DFT results

formula & space group & system & method & remark & result & measured \\
\hline
K3AgTe & P63/m & - & revTPSS & doubtful: it includes the strain energy of another functional's geometry & formation energy -0.51 eV/atom & - \\
La3LuNa4O4 & I4mm & - & r2SCAN & - & volume 27.9 Å³/atom & - \\
Ge₃S₅Se & Cm & - & SCAN+rVV10 & - & volume 20.5 Å³/atom & - \\
NbTiS₃Te & P3m1 & - & r²SCAN+D3(BJ) & - & formation energy -1.18 eV/atom & - \\
Ta2W4Ti & R-3m & - & PBEsol & - & formation energy -0.05 eV/atom & - \\
MoPt₃ & I4/mmm & - & r²SCAN+rVV10 & - & formation energy -0.29 eV/atom & - \\
NiCu₄ & I4/m & (001)-plane biaxial strain: +1.2% & r2SCAN & - & lowest optical phonon at the zone centre (negative if imaginary) 165.1 cm⁻¹ & - \\
PoAlGaSe₄ & I4̄ & - & r2SCAN & - & density 5.329 g/cm³; mean distance to the nearest neighbour 2.488 Å; lattice constant a 7.785 Å; lattice constant c 6.391 Å; mean distance from the Se site to its 2 nearest neighbours 2.424 Å & - \\
V₃Mo₃Au₂ & R32 & - & r2SCAN & - & calculated band gap 0.00 eV & - \\
VSnPtSe₆ & Cm & - & r2SCAN & - & density of states within about 0.2 eV of the Fermi level 0.398 states/eV per atom; spin polarisation near the Fermi level 54.39 %; largest spin moment on one atom 1.591 μB & - \\
Sr₅MgSe₄S₂ & C2/m & - & PBEsol & doubtful & mean electron effective mass 0.39 m_e & - \\
VWSe3Te & P3m1 & - & LDA & - & net magnetic moment 0.12 μB/atom & - \\
Ga5N2P2Sb & R3m & - & PET-OMat-S (machine-learned potential) & - & bulk modulus 75 GPa & - \\
RbTlPdF₃Br & Pm & (001)-plane biaxial strain: -2% & PBEsol & - & energy relative to the unstrained cell 2.512 meV/atom; mean in-plane stress, positive in tension -0.925 GPa & - \\
ordered HgSn₀.₅Si₀.₅As₂ & I4̄ & - & HSE06 & - & formation energy -0.07 eV/atom & - \\
Ba₂BiNbO₆ & C2/m & +0.8% uniaxial deformation along [001] & PBEsol & - & energy relative to the unstrained cell 0.502 meV/atom; uniaxial stress, positive in tension 1.289 GPa & - \\
ordered BeSnP₁.₅Sb₀.₅ & C2 & - & PBEsol & doubtful: the gap is so narrow that the bands may be inverted & mean electron effective mass 0.31 m_e & - \\
L21 ScPd₂In & - & - & PET-OMAD-S (machine-learned potential) & - & formation energy -0.86 eV/atom & - \\
zirconium dialuminide & P6/mmm & - & r2SCAN & - & calculated band gap 0.00 eV & ZrAl2 (P63/mmc): band gap 0 eV (a metal, no gap) \\
Cd₂AsI & I4̄2d & - & PET-OMAD-S (machine-learned potential) & - & volume 33.0 Å³/atom & - \\
MgAuZn2 & I4/mmm & - & HSE06 & - & density of states within about 0.2 eV of the Fermi level 0.173 states/eV per atom; mean Fermi velocity 12.63 10⁵ m/s & - \\
RhNiP & F-43m & - & PBEsol & - & elastic constant C44 65.05 GPa; Poisson's ratio (Hill average) 0.366; longitudinal speed of sound in a polycrystal 6.192 km/s; transverse speed of sound in a polycrystal 2.846 km/s; elastic Debye temperature 408.9 K & - \\
BaMn2Bi2 & I4/mmm & at 1 GPa & HSE06 & - & net magnetic moment 0.00 μB/atom & - \\
Mg2C & Fm-3m & +2.25% biaxial strain in the (110) plane & HSE06 & - & calculated band gap 1.29 eV & - \\
CrCo₃ & Pm3̄m & - & PET-OMat-S (machine-learned potential) & - & formation energy 0.04 eV/atom & - \\
CuZn₂Ge & P6₃/mmc & - & r2SCAN & - & density 7.345 g/cm³; mean distance to the nearest neighbour 2.487 Å; lattice constant a 4.185 Å; lattice constant c 7.959 Å; mean distance from the Cu site to its 11 nearest neighbours 2.653 Å & - \\
trigonal selenium & - & (101̄0)-plane biaxial strain: -1% & r²SCAN+D3(BJ) & - & calculated smallest direct gap 1.400 eV & unstrained Se (P3221): smallest direct gap 1.95 eV (at an unstated temperature) \\
Ta₃Mo & P2/m & - & r2SCAN & - & electron-phonon coupling constant λ 0.770; electrons' mean free path at 300 K 4.494 nm & - \\
HfCoNiGa & Imm2 & - & PBEsol & - & volume 13.3 Å³/atom & - \\
In5GaAs6 & C222 & - & HSE06 & - & calculated smallest direct gap 0.505 eV & - \\
Ta₂MoCN₂ & Pm & - & r2SCAN & - & phonon-limited resistivity at 300 K 19.3 μΩ cm & - \\
Mg₃SnO & Pm3̄m & - & HSE06 & - & lowest optical phonon at the zone centre (negative if imaginary) 159.1 cm⁻¹ & - \\